Relaxed structures from a DFT study of ZnO (P63mc) with Pb on 1.39% of the Zn sites (5.9×10²⁰ cm⁻³); periodic array of neutral dopants, at the undoped r2SCAN lattice

They can include metastable forms, forms that only their symmetry keeps from distorting, and reference structures, such as a clean host or a free molecule. Many lattices were held, and may come from another functional.

A doped cell (72 O, 1 Pb and 71 Zn atoms), relaxed in r2SCAN on the undoped crystal's lattice:
144
Lattice="-9.7064 -5.604 0 -9.7064 5.604 0 0 0 -15.6349" pbc="T T T"
Zn -14.56 -0.934 -15.619
Zn -8.089 -0.934 -15.619
Pb -1.618 -0.934 -15.559
O -12.931 -3.733 -13.659
O -9.717 -3.733 -13.659
O -6.482 -3.742 -13.658
O -11.324 -0.922 -13.658
O -4.85 -0.944 -13.659
O -12.949 1.876 -13.659
O -9.699 1.876 -13.659
O -6.46 1.862 -13.658
O -8.092 4.66 -13.659
O -14.56 -0.934 -13.645
O -8.089 -0.934 -13.645
O -1.618 -0.934 -13.189
Zn -8.101 -4.677 -13.027
Zn -12.938 -1.86 -13.026
Zn -9.71 -1.86 -13.026
Zn -6.476 -1.876 -13.026
Zn -14.569 0.933 -13.026
Zn -11.324 0.948 -13.027
Zn -8.08 0.933 -13.026
Zn -4.841 0.927 -13.027
Zn -6.466 3.728 -13.026
Zn -11.324 -4.602 -12.919
Zn -3.295 -1.902 -12.919
Zn -9.647 3.702 -12.919
O -16.174 -1.867 -11.053
O -12.945 -1.866 -11.053
O -9.704 -1.866 -11.053
O -6.474 -1.867 -11.053
O -14.56 0.931 -11.053
O -8.088 0.931 -11.053
O -8.089 -4.67 -11.05
O -11.324 -4.622 -10.954
O -3.277 -1.892 -10.954
O -11.324 0.934 -11.05
O -4.853 0.934 -11.05
O -9.665 3.712 -10.954
Zn -1.618 -0.934 -10.468
Zn -12.965 -3.72 -10.387
Zn -9.683 -3.72 -10.387
Zn -6.466 -3.733 -10.432
Zn -17.77 -0.922 -10.387
Zn -14.56 -0.934 -10.427
Zn -11.324 -0.939 -10.432
Zn -8.089 -0.934 -10.427
Zn -4.879 -0.922 -10.387
Zn -12.944 1.84 -10.387
Zn -9.704 1.84 -10.387
Zn -6.475 1.871 -10.432
O -6.469 -3.735 -8.459
O -14.56 -0.934 -8.453
O -11.324 -0.937 -8.459
O -8.089 -0.934 -8.453
O -1.618 -0.934 -8.458
O -6.473 1.869 -8.459
O -12.951 -3.728 -8.417
O -9.698 -3.728 -8.417
O -17.784 -0.931 -8.417
O -4.865 -0.931 -8.417
O -12.945 1.856 -8.417
O -9.704 1.856 -8.417
Zn -8.078 -4.664 -7.815
Zn -12.94 -1.854 -7.816
Zn -9.708 -1.854 -7.816
Zn -6.482 -1.876 -7.816
Zn -3.23 -1.865 -7.833
Zn -14.572 0.928 -7.816
Zn -11.324 0.921 -7.815
Zn -8.076 0.928 -7.816
Zn -4.864 0.94 -7.815
Zn -1.618 0.928 -7.833
Zn -9.712 3.739 -7.833
Zn -6.46 3.728 -7.816
O -11.324 -4.668 -5.844
O -8.079 -4.664 -5.847
O -12.94 -1.855 -5.845
O -9.709 -1.855 -5.845
O -6.482 -1.877 -5.845
O -3.237 -1.869 -5.844
O -14.572 0.929 -5.845
O -11.324 0.923 -5.847
O -8.076 0.929 -5.845
O -4.863 0.94 -5.847
O -9.705 3.735 -5.844
O -6.46 3.727 -5.845
Zn -12.951 -3.727 -5.247
Zn -9.697 -3.727 -5.247
Zn -6.47 -3.735 -5.201
Zn -17.783 -0.93 -5.247
Zn -14.56 -0.934 -5.21
Zn -11.324 -0.935 -5.201
Zn -8.089 -0.934 -5.21
Zn -4.866 -0.93 -5.247
Zn -1.618 -0.934 -5.23
Zn -12.945 1.855 -5.247
Zn -9.703 1.855 -5.247
Zn -6.472 1.869 -5.201
O -9.679 -3.721 -3.274
O -17.768 -0.917 -3.274
O -4.88 -0.917 -3.274
O -12.941 1.836 -3.274
O -9.707 1.836 -3.274
O -3.263 1.883 -3.274
O -6.466 -3.733 -3.228
O -14.56 -0.934 -3.241
O -11.324 -0.939 -3.228
O -8.089 -0.934 -3.241
O -1.618 -0.934 -3.23
O -6.475 1.871 -3.228
Zn -11.324 -4.626 -2.709
Zn -3.273 -1.89 -2.709
Zn -9.669 3.714 -2.709
Zn -8.088 -4.67 -2.614
Zn -16.175 -1.865 -2.612
Zn -12.946 -1.867 -2.612
Zn -9.702 -1.867 -2.612
Zn -6.474 -1.865 -2.612
Zn -14.558 0.93 -2.612
Zn -11.324 0.934 -2.614
Zn -8.09 0.93 -2.612
Zn -4.853 0.934 -2.614
O -11.324 -4.402 -0.761
O -3.467 -2.002 -0.761
O -9.474 3.602 -0.761
O -8.108 -4.681 -0.627
O -16.13 -1.889 -0.635
O -6.518 -1.889 -0.635
O -12.947 -1.817 -0.635
O -9.701 -1.817 -0.635
O -14.602 0.904 -0.635
O -8.047 0.904 -0.635
O -4.834 0.923 -0.627
O -11.324 0.957 -0.627
Zn -12.969 -3.668 -0.005
Zn -9.679 -3.668 -0.005
Zn -6.485 -3.744 -0.007
Zn -17.722 -0.944 -0.005
Zn -11.324 -0.918 -0.007
Zn -4.926 -0.944 -0.005
Zn -12.987 1.81 -0.005
Zn -9.661 1.81 -0.005
Zn -6.457 1.86 -0.007
